| compound | symmetry | measured | method | bulk modulus [GPa] |
|---|---|---|---|---|
| niobium phosphide (NbP) | I4₁md, no. 109 | bulk modulus 207 GPa (synchrotron XRD in a diamond anvil cell) | PBEsol | 203 |